DFT results

TaNb2N3 in P-3m1, neutral N vacancy (site 1 of 4), 48-atom cell by r²SCAN => mean outward shift of the defect site's first shell of neighbours -0.016 Å, largest shift of a host atom 0.040 Å
Cr2Ni13 in P-1, No. 2, point defect Vac_Ni^× (site 7 of 7), 30-atom supercell, Ni-rich conditions by PET-OMat-S (machine-learned potential) => defect formation energy 1.6 eV
Ta4AlSi in I422, W substituting for Ta, 1 in 16 by r²SCAN => substitution energy 0.7 eV
Au3In3Sb in R-3, No. 148 by PBEsol => lattice constant a 8.305 Å, lattice constant c 16.81 Å
(110)-oriented TaNbMoMn surface in F-43m, No. 216, 8.8 Å thick by PBEsol => work function 4.6 eV
Ir2PbGe in Pmc21, No. 26 by r²SCAN-L => calculated band gap 0.0 eV
HfTi7N4 in Imm2, (010) surface, 6.9 Å film by MACE-MPA-0 (machine-learned potential) => surface energy 2.2 J/m²
Sr2Ir3PtGa4 in P-4m2, No. 115 by r²SCAN+SOC => density of states within about 0.4 eV of the Fermi level 0.367 states/eV per atom
Zr4TiC5 in I4/mmm by PBEsol => volume 12 Å³ per atom
Rh2PtSn in P4/mmm, No. 123, point defect Pt_Rh^×, 32-atom supercell by HSE06 => density of states within about 0.4 eV of the Fermi level 0.495 states/eV per atom
(100)-oriented Fe3Pt surface in I4/mmm, No. 139, 7.3 Å thick by PBEsol => density of states within about 0.2 eV of the Fermi level 1.066 states/eV per atom, spin polarisation near the Fermi level -56.98 %, largest spin moment on one atom 2.982 μB
VMoSiGe3 in Cm, No. 8 by rSCAN => density of states within about 0.4 eV of the Fermi level 0.338 states/eV per atom
MgRhPdGa in F-43m, No. 216, point defect Ga_Pd^×, 32-atom simulation cell, with respect to the elemental phases by LDA (remark: doubtful: it includes the strain energy of another functional's geometry) => defect formation energy 1.9 eV
X1-Lu2SiO5, point defect Ni_Si, on 1 of 4 sublattice sites by DD-r²SCANH => calculated gap between filled and empty levels 2.609 eV, net spin moment of the cell 2 μB, largest spin moment on one atom 1.530 μB
L1₁-ordered PtCu, point defect Sn_Pt, x_Sn = 25% by r²SCAN => density of states within about 0.4 eV of the Fermi level 0.303 states/eV per atom
(010)-oriented Cd2Hg3S3Se2 surface in Imm2, No. 44, 8.5 Å thick by SOGGA => ionization potential 5.4 eV
tetragonal SrMoO4, point defect Cu_Mo, on 1 of 4 sublattice sites by r²SCAN => net spin moment of the cell 5 μB, largest spin moment on one atom 0.973 μB
MgHf5Ir6 in Immm, (001) surface, 6.5 Å film by r²SCAN => work function 4.5 eV
Y6Ge2SbSe3 in P-1, No. 2, point defect Vac_Ge^×, 36-atom simulation cell, with respect to the elemental phases by HSE06 (remark: doubtful: it includes the strain energy of another functional's geometry) => defect formation energy 2.9 eV
CaAgSb in Pnma, (010) surface, 4.6 Å film by HSE12 => calculated smallest direct gap 1.184 eV
Cd3S2Se in Fdd2, No. 43, point defect Sb_Se, on 1 of 4 sublattice sites by PBEsol+D3(BJ) (remark: doubtful: it includes the strain energy of another functional's geometry) => substitution energy 2.5 eV
fergusonite LaNbO4, point defect Ba_La, on 1 of 4 sublattice sites by r²SCAN => net spin moment of the cell 1 μB, largest spin moment on one atom 0.084 μB
W2TiSiC4 in P3m1, No. 156 by PET-MAD-S 1.6 (machine-learned potential) (remark: without LO-TO splitting) => top optical phonon 767 cm⁻¹
Ca2Pt6Si3 in P31m, No. 157, point defect In_Si, on 1 of 9 sublattice sites by PBEsol => density of states within about 0.4 eV of the Fermi level 0.393 states/eV per atom
Hf4CoBi2 in I4/mcm, (101) surface, 11.5 Å film by HSE06 => work function 3.5 eV
Cs2PdTe2 in Pbam, Ga substituting for Pd, 1 in 8 by HSE06 => substitution energy 1.9 eV
(110)-oriented PbSn2SSe2 surface in I4/mmm, No. 139, 14.8 Å thick by LDA (remark: doubtful: it includes the strain energy of another functional's geometry) => surface energy 0.4 J/m²
Hf4S3Se4Te in P3m1, Lu substituting for Hf (site 2 of 4), 1 in 12 by HSE06+D3(BJ) => density of states within about 0.4 eV of the Fermi level 0.102 states/eV per atom
AgP2BiS6 in P-1, No. 2 by HSE06 => calculated widest gap near the Fermi level 2.007 eV, calculated gap between filled and empty levels 2.007 eV [experimental value: band gap 1.7 eV (powder, 295 K, diffuse reflectance)]
BaHfAs2 in R-3m, No. 166, point defect Vac_As^×, 28-atom supercell by OFR2 => density of states within about 0.4 eV of the Fermi level 0.343 states/eV per atom
K4Ta3NbO12 in Im-3m, No. 229, point defect Vac_K^×, 40-atom simulation cell, with respect to the elemental phases by vdW-DF-C09 (remark: doubtful: it includes the strain energy of another functional's geometry) => defect formation energy 5.1 eV
Ag2CdSiSSe3 in Cm, No. 8 by HSE06 => energy of formation -0.5 eV per atom